| Formula | Symmetry | Case | Method | Result | experiment |
|---|---|---|---|---|---|
| Mg$_{2}$Zn$_{2}$S$_{2}$SeTe | P1 | biaxial ε$_{∥}$ = -3%, (001) plane | HSE06@PBE | calculated smallest direct gap 2.611 eV | - |
| B6N5P | Cm | - | GFN1-xTB (tight binding) | mean atomic volume 6.9 Å³/atom | - |
| Sn$_{2}$Pb$_{3}$Si$_{3}$ | Pm | biaxial ε$_{∥}$ = -1.6%, (001) plane | DFT (PBE) | density of states within about 0.2 eV of the Fermi energy 0.417 states/eV per atom; ⟨σ$_{∥}$⟩ (tension positive) -0.828 GPa | - |
| WS$_{2}$ | - | ultrathin sheet | HSE06+SOC | EA 3.67 eV | - |
| ZnGeAs$_{2}$ | P$\bar{4}$m2 | - | DFT (PBE) | Debye temperature from elastic constants 296.2 K | ZnGeAs2 (I-42d): Debye temperature = 263 K (from elastic constants) |
| RuGa$_{3}$ | P4$_{2}$/mnm | - | PET-OMat-S (machine-learned potential) | mean atomic volume 18.2 Å³/atom | volume = 17.56 Å³/atom (diffraction) |
| TiNbCrN$_{3}$ | P$\bar{3}$m1 | ordered P$\bar{3}$m1 structure with 33% unlike-atom pairs | PET-OMat-S (machine-learned potential) | compression modulus 257 GPa | - |
| Fe$_{4}$SeTe$_{3}$ | P4mm | - | PBE+D3(BJ) | density of states within about 0.2 eV of the Fermi energy 0.665 states/eV per atom; spin polarization around the Fermi energy 20.35 %; largest local magnetic moment (spin contribution) 2.013 Bohr magnetons | - |